Crystal	Case	Theory	Average volume per atom [A^3/atom]	observed
CuAu-ordered copper indium sulfide	(001) biaxial strain, ε = -1.6%	PET-OMAD-S (machine-learned potential)	21	unstrained CuInS2 (I-42d): volume 21.20 Å³/atom (diffraction)